## hexagonal barium titanate, -1% [0001] uniaxial strain
r2SCAN meta-GGA results
theoretical minimum direct band gap: 2.157 eV
experiment: unstrained BaTiO3 (P4mm): smallest direct gap 3.05 eV (298 K, optical absorption)

## HfSn3O6 (P4/mmm), at 6 GPa
GGA-PBEsol results
theoretical minimum direct band gap: 1.728 eV

## Ga4Al4P7As (P3m1), -1% uniaxial strain along [0001]
GGA-PBEsol results
theoretical minimum direct band gap: 1.128 eV

## LiTaO3 (lithium tantalate) (C2/c), -3% biaxial strain parallel to (100)
GLLB-SC results
theoretical minimum direct band gap: 6.671 eV
experiment: unstrained LiTaO3 (R3c): smallest direct gap 4.9 eV (298 K)

## MgZnO2 (R-3m), -1% biaxial strain parallel to (0001)
HSE06@PBE results
theoretical minimum direct band gap: 4.614 eV
experiment: MgZnO2 (alloy, P63mc): band gap 4.5 eV (film)

## Ge3Si5 (P3m1), -1.5% biaxial strain parallel to (0001)
GLLB-SC results
theoretical minimum direct band gap: 1.204 eV

## cubic perovskite sodium niobate
HSE06 hybrid DFT results
theoretical minimum direct band gap: 3.828 eV
experiment: NaNbO3 (Pbcm): smallest direct gap 4.45 eV (295 K, spectroscopic ellipsometry)

## ZnSnO3 (zinc metastannate) (R32)
HSE06@PBE results
theoretical minimum direct band gap: 2.819 eV
experiment: ZnSnO3 (R-3): band gap 3.7 eV (powder, optical absorption)

## SnPtS4 (P2/m), -1.5% biaxial strain parallel to (001)
DFT-LDA results
theoretical minimum direct band gap: 0.887 eV

## AgHF2 (silver bifluoride) (R-3m)
GW (G₀W₀@PBE) results
theoretical minimum direct band gap: 4.561 eV

## alpha-molybdenum ditelluride, +2% biaxial strain parallel to (0001)
HSE06@PBE results
theoretical minimum direct band gap: 1.326 eV
experiment: unstrained MoTe2 (P63/mmc): smallest direct gap 1.03 eV (room-temperature photoluminescence)

## SnZnO2 (P4mm), at p = 4 GPa
HSE06@PBE results
theoretical minimum direct band gap: 1.579 eV

## BP (boron phosphide) (P-6m2)
DFT-LDA results
theoretical minimum direct band gap: 0.669 eV
experiment: BP (F-43m): smallest direct gap 4.25 eV (film, photo- and electroreflectance)

## PbCl2 (lead chloride) (Fm-3m), uniaxial ε_[110] = +3%, ε⊥ = 0
GGA-PBE results
theoretical minimum direct band gap: 3.612 eV
experiment: unstrained PbCl2 (orthorhombic, Pnma): band gap 4.88 eV (298 K)

## InGaSeTe, nanosheet, +2.4% in-plane biaxial strain
GGA-PBEsol results
theoretical minimum direct band gap: 0.557 eV

## CdZnS2 (P3m1), +2% uniaxial strain along [0001]
MS2 results
theoretical minimum direct band gap: 1.605 eV